Calculated properties

Q: What does BLYP give for the (11-20) surface of MgZnO2 in P3m1 (8.2 Å film)?
A: The calculated direct band gap is 2.173 eV.
Experimentally, MgZnO2 (alloy, P63mc) has a band gap of 4.5 eV (film).

Task: estimate the HSE06@PBE result for ordered ZnSe0.5Te0.5 in Pmn21.
Answer: calculated direct band gap 1.737 eV
Experimentally, ZnSe0.5Te0.5 (alloy, F-43m) has a band gap of 2.12 eV.

Task: estimate the DFT-HSE06 result for the (100) surface of In2NAs in Pmn21 (5.8 Å film).
Answer: calculated direct band gap 1.530 eV

Q: What does DFT-HSE06 give for the rock-salt rubidium fluoride(001) surface (t_film = 17.2 Å)?
A: The calculated direct band gap is 6.538 eV.
Measurements on bulk RbF (Fm-3m) find a band gap of 10.0 eV (approximate value).

Q: What does DFT-HSE06 give for Ba2Si in Fm-3m?
A: The calculated direct band gap is 0.403 eV.

Q: What does PBE0@PBE give for the CN4Si2(100) surface in Aea2 (t_film = 13.8 Å)?
A: The calculated direct band gap is 5.903 eV.

Task: estimate the HSE06@PBE result for the ordered K0.8Na0.2Cl(010) surface in Immm (t_film = 6.2 Å).
Answer: calculated direct band gap 6.135 eV

Task: estimate the PBE+D3 result for a (100)-oriented surface of CuInSe2 (copper indium selenide) in Pmn21 (t_film = 6.2 Å).
Answer: calculated direct band gap 0.667 eV
In experiments on bulk CuInSe2 (chalcopyrite, I-42d), the band gap is 1.04 eV (300 K).

Task: estimate the HSE06@PBE result for the ordered Cd0.5Zn0.5Se(11-20) surface in R3m (t_film = 4.2 Å).
Answer: calculated direct band gap 2.949 eV
Experimentally, bulk Cd0.5Zn0.5Se (alloy, F-43m) has a band gap of 2.1 eV (experimental value quoted from Adachi's 2009 compilation).

Q: What does DFT (LDA) give for the CdMgS5Zn3(11-20) surface in R3m (t_film = 5.8 Å)?
A: The calculated direct band gap is 2.440 eV.

Task: estimate the DFT-HSE06 result for the rutile hafnium dioxide(001) surface (t_film = 4.8 Å).
Answer: calculated direct band gap 3.900 eV
Experimentally, bulk HfO2 (monoclinic, P21/c) has a smallest direct gap of 5.61 eV (powder, 300 K, diffuse reflectance).

Task: estimate the HSE06@PBE result for a two-dimensional structure of Sb2Se2Te in R3m (2L).
Answer: calculated direct band gap 0.624 eV

Q: What does DFT-HSE06 give for HgSeTeZn in P3m1?
A: The calculated direct band gap is 0.666 eV.

Q: What does DFT-PBE give for the (11-20) surface of GaAl2Sb3 in P3m1 (4.3 Å film)?
A: The calculated direct band gap is 1.492 eV.

Task: estimate the DFT (LDA) result for the ordered Hf0.5Zr0.5O2(010) surface in Pc (t_film = 15.1 Å).
Answer: calculated direct band gap 3.465 eV

Task: estimate the DFT-HSE06 result for a sheet of β-GaS in P63/mmc (3 layers).
Answer: calculated direct band gap 2.949 eV
Measurements on bulk GaS (hexagonal layered, P63/mmc) find a smallest direct gap of 3.1 eV.

Q: What does DFT-PBE give for SnS in Pnma?
A: The calculated direct band gap is 0.849 eV.
In experiments on SnS (Pnma), the smallest direct gap is 1.3 eV (orthorhombic).

Task: estimate the HSE06@PBE result for a two-dimensional structure of stibnite antimony(III) sulfide (2L).
Answer: calculated direct band gap 2.113 eV
Experiment gives bulk Sb2S3 (Pnma) a smallest direct gap of 1.72 eV (single crystal, optical absorption).

Task: estimate the DFT-PBEsol result for a (010)-oriented surface of zuktamrurite (iron diphosphide) (t_film = 11.2 Å) (remark: doubtful: the gap is so narrow that the bands may be crossed or inverted).
Answer: calculated direct band gap 0.275 eV

Task: estimate the HSE06@PBE result for beta-indium(II) selenide.
Answer: calculated direct band gap 1.018 eV
Experimentally, it has a band gap of 1.34 eV (single crystal, 17 K, optical absorption edge).

Task: estimate the DFT-PBE result for ordered WSe1.5Te0.5 in C2/m.
Answer: calculated direct band gap 1.226 eV

Q: What does HSE06@PBE give for ordered Sn0.5Si0.5O2 in Pc?
A: The calculated direct band gap is 5.147 eV.

Task: estimate the HSE06@PBE result for the Al2Cl3Ga2P3(100) surface in C2 (t_film = 20.5 Å).
Answer: calculated direct band gap 2.057 eV

Task: estimate the HSE06@PBE result for the ordered In0.5Al0.5P(100) surface in P-4m2 (t_film = 6.0 Å).
Answer: calculated direct band gap 1.462 eV
As measured, In0.5Al0.5P (zincblende random alloy, F-43m) has a smallest direct gap of 2.6 eV (film, low-temperature optical absorption).